Calculated properties

Task: estimate the hybrid DFT (HSE06) result for Pb2SnS3(010) surface (Pmmn) (slab thickness = 18.6 Å).
Answer: ionisation energy 4.5 eV

Task: estimate the hybrid DFT (HSE06) result for the (010) surface of Sc2GaAlN4 (C2/m) (4.6 Å film).
Answer: ionisation energy 4.2 eV

Task: estimate the rVV10 result for a free-standing 2D crystal of InAlSe3 (R3m) (1-layer slab) (remark: doubtful).
Answer: ionisation energy 6.2 eV

Task: estimate the DFT (r2SCAN) result for Ca2AsI(11-20) surface (R-3m) (slab thickness = 4.3 Å).
Answer: ionisation energy 4.1 eV

Task: estimate the BEEF-vdW result for silver gallium telluride(100) surface (P2_1/c) (slab thickness = 7.6 Å).
Answer: ionisation energy 5.2 eV

Task: estimate the DFT (PBEsol) result for a neutral yttrium vacancy (VY) in a sheet of yttrium bromide (cell size N_atoms = 32).
Answer: ionisation energy 6.9 eV

Q: What does v2-sregTM give for the (100) surface of Cs2TeCl4Br2 (I4/mmm) (7.5 Å film)?
A: The ionisation energy is 6.4 eV.

Q: What does DFT (LDA) give for a sheet of orthorhombic GeS (Pnma) (1 layer)?
A: The ionisation energy is 5.3 eV.
In the lab, GeS (orthorhombic (GeS-type, Pnma)) shows an ionisation energy of 5.7 eV (photoemission).

Q: What does DFT (r2SCAN) give for the (110) surface of Sc2InAlN4 (P4/mmm) (4.4 Å film)?
A: The ionisation energy is 3.9 eV.

Task: estimate the LAK result for the (10-10) surface of FrICl2 (R-3m) (10.9 Å film).
Answer: ionisation energy 6.1 eV

Q: What does r²SCAN+D3(BJ) give for a sheet of WMoS2Te2 (P2/m) (2 layers)?
A: The ionisation energy is 5.9 eV.

Task: estimate the r²SCAN+D3(BJ) result for ScMoO4F(110) surface (C2/m) (slab thickness = 10.5 Å).
Answer: ionisation energy 9.0 eV

Q: What does MS0 give for ordered In0.6Al0.4P(100) surface (C2) (slab thickness = 4.5 Å)?
A: The ionisation energy is 5.7 eV.

Q: What does DFT (r2SCAN) give for gallium niobate(110) surface (I4_1md) (slab thickness = 4.6 Å)?
A: The ionisation energy is 8.2 eV.

Task: estimate the hybrid DFT (HSE06) result for ordered Ga0.2Al0.8P0.8As0.2(010) surface (Cm) (slab thickness = 5.8 Å).
Answer: ionisation energy 6.0 eV

Q: What does DFT (r2SCAN) give for CsSrBi(101) surface (P4/nmm) (slab thickness = 9.6 Å)?
A: The ionisation energy is 2.7 eV.

Q: What does MS-PBEl give for HfSeTe(001) surface (F-43m) (slab thickness = 10.9 Å)?
A: The ionisation energy is 5.1 eV.

Task: estimate the hybrid DFT (HSE06) result for Sc2S2Te(010) surface (Immm) (slab thickness = 7.6 Å).
Answer: ionisation energy 5.8 eV

Task: estimate the SG4 result for yttrium(III) selenide(001) surface (Fddd) (slab thickness = 18.1 Å).
Answer: ionisation energy 5.0 eV

Task: estimate the DFT (r2SCAN) result for ordered Ba0.5Ca0.5CO3(010) surface (P2_1/m) (slab thickness = 10.4 Å).
Answer: ionisation energy 6.3 eV

Q: What does HISS give for NaYTl2Cl6(11-20) surface (R-3) (slab thickness = 7.5 Å)?
A: The ionisation energy is 7.7 eV.

Task: estimate the DFT (LDA) result for a free-standing 2D crystal of digallium pentatelluride (C2/m) (1-layer slab).
Answer: ionisation energy 5.1 eV

Q: What does HISS give for a free-standing 2D crystal of ordered GaSe0.5S0.5?
A: The ionisation energy is 6.8 eV.

Q: What does hybrid DFT (HSE06) give for Y2ScIn3Se6(010) surface (C2/m) (slab thickness = 6.0 Å)?
A: The ionisation energy is 4.0 eV.